Computed values

Within HSE06@PBE, hexagonal lanthanum oxysulfide (P$\bar{3}$m1) (under 2 GPa) is found to have a calculated smallest direct gap of 4.895 eV.
B3 zinc oxide was studied in DFT (PBE), where its calculated smallest direct gap equals 0.634 eV. Experiment gives it a band gap of 3.27 eV (zinc blende).
Within HSE06@PBE, KZnAs (P6$_3$/mmc) (uniaxial strain ε = +0.5% along [0001]) is found to have a calculated smallest direct gap of 1.200 eV.
Within WC, wurtzite boron phosphide (P6$_3$mc) (under 8 GPa) is found to have a calculated smallest direct gap of 2.738 eV. Experiment gives BP (F-43m) a smallest direct gap of 4.25 eV (film, photo- and electroreflectance).
Within DFT (PBEsol), CaMg$_2$Sb$_2$ (P$\bar{3}$m1) (under biaxial strain of -0.5% in the (0001) plane) is found to have a calculated smallest direct gap of 1.463 eV.
hieratite (potassium hexafluorosilicate) (under 6 GPa) was studied in HSE06@PBE, where its calculated smallest direct gap equals 10.79 eV. Experimentally, K2SiF6 (Fm-3m) at ambient pressure has an optical gap of 9.6 eV (powder, 7.3 K, exciton peak in synchrotron VUV luminescence excitation spectrum).
MgHgS$_2$ (P$\bar{4}$m2) (under biaxial strain of +2% in the (001) plane) was studied in hybrid DFT (HSE06), where its calculated smallest direct gap equals 2.085 eV.
spinel MgRh$_2$O$_4$ was studied in HSE06@PBE, where its calculated smallest direct gap equals 2.985 eV.
Within PBE0@PBE, antifluorite lithium oxide (under 2.5 GPa) is found to have a calculated smallest direct gap of 8.016 eV.
Within WC, K2NiF4-type barium orthostannate (uniaxial strain ε = +0.8% along [001]) is found to have a calculated smallest direct gap of 3.071 eV.
Within DFT (PBEsol), calcium antimonide (P$\bar{3}$m1) is found to have a calculated smallest direct gap of 0.935 eV.
Within WC, calcium fluoride (Fm$\bar{3}$m) is found to have a calculated smallest direct gap of 7.546 eV. In the lab, CaF2 (Fm-3m) shows a smallest direct gap of 12.1 eV (far-UV reflectance).
half-Heusler lithium zinc nitride was studied in GW (G0W0@PBEsol), where its calculated smallest direct gap equals 1.482 eV. Experimentally, it has a band gap of 1.91 eV (at an unstated temperature).
Within PBE0@PBE, Si$_2$P$_2$O (Cmc2$_1$) is found to have a calculated smallest direct gap of 2.940 eV.
hexagonal Na3Sb (P63/mmc) was studied in DFT (r2SCAN), where its calculated smallest direct gap equals 0.995 eV. In experiments on it, the band gap is 1.1 eV (hexagonal, n-type photocathode).
Within GW (G0W0@PBE), B$_3$N$_2$As (I$\bar{4}$m2) (under biaxial strain of +1.6% in the (001) plane) is found to have a calculated smallest direct gap of 2.014 eV.
Within GW (G0W0@PBE), AlBN$_2$ (P$\bar{4}$m2) is found to have a calculated smallest direct gap of 4.521 eV.
Within GW (G0W0@PBE), CaZn$_2$As$_2$ (P$\bar{3}$m1) is found to have a calculated smallest direct gap of 1.083 eV.
Within PBE0, rock-salt thallium chloride is found to have a calculated smallest direct gap of 3.574 eV. As measured, TlCl (Pm-3m) has a smallest direct gap of 3.42 eV.
rock-salt strontium oxide (Fm$\bar{3}$m) (under 3 GPa) was studied in GW (G0W0@PBE), where its calculated smallest direct gap equals 5.004 eV. Experimentally, SrO (Fm-3m) has a smallest direct gap of 5.79 eV (at X, at an unstated temperature, by optical measurements, on a single crystal).
InGaN$_2$ (R3m) was studied in DFT (PBE), where its calculated smallest direct gap equals 0.250 eV. Experiment gives In0.5Ga0.5N (alloy, wurtzite, P63mc) a band gap of 1.75 eV (film, 295 K, optical absorption).
Within PBE0, ZrSiC$_2$ (P3m1) (under biaxial strain of -3% in the (0001) plane) is found to have a calculated smallest direct gap of 1.529 eV.
Within GW (G0W0@PBEsol), BN (Fmm2) is found to have a calculated smallest direct gap of 6.247 eV. In experiments on BN (hexagonal (layered), P63/mmc), the smallest direct gap is 6.42 eV (film, 300 K, photocurrent excitation spectroscopy).
beta-lithium antimonide (under biaxial strain of +0.8% in the (001) plane) was studied in DFT (r2SCAN), where its calculated smallest direct gap equals 3.101 eV. In the lab, Li3Sb (Fm-3m) shows a smallest direct gap of 3.1 eV (film, optical).
Within HSE06@PBE, Ga$_2$AlP$_2$Sb (I$\bar{4}$m2) (constrained to the Ga$_2$AlP$_2$As lattice) is found to have a calculated smallest direct gap of 1.344 eV.
Cd$_2$MgS$_2$Se (I$\bar{4}$m2) was studied in PBE0@PBE, where its calculated smallest direct gap equals 3.010 eV.
GaBPSb (P3m1) was studied in B3PW91, where its calculated smallest direct gap equals 2.043 eV.
BeTe (F-43m) (+2.4% biaxial strain in the (110) plane) was studied in HSEsol, where its calculated smallest direct gap equals 3.970 eV. Experimentally, unstrained BeTe (F-43m) has a smallest direct gap of 4.2 eV.
Within DFT (PBE), rock-salt CaTe (Fm-3m) (-2% biaxial strain in the (111) plane) is found to have a calculated smallest direct gap of 2.407 eV.
Within DFT (r2SCAN), cubic strontium chloride (uniaxial strain ε = -1.5% along [111]) is found to have a calculated smallest direct gap of 5.992 eV. When unstrained SrCl2 (Fm-3m) is measured, the band gap is 7.5 eV (Cl K and L2).
cubic cadmium selenide (F$\bar{4}$3m) (under 1.5 GPa) was studied in hybrid DFT (HSE06), where its calculated smallest direct gap equals 1.304 eV. In experiments on CdSe (cubic, F-43m) at ambient pressure, the band gap is 1.77 eV (0 K value).
ScCuS2 (P3m1) (+0.8% uniaxial strain along [0001]) was studied in B3LYP, where its calculated smallest direct gap equals 2.835 eV. Experiment gives unstrained ScCuS2 (P3m1) a smallest direct gap of 2.3 eV (optical absorption).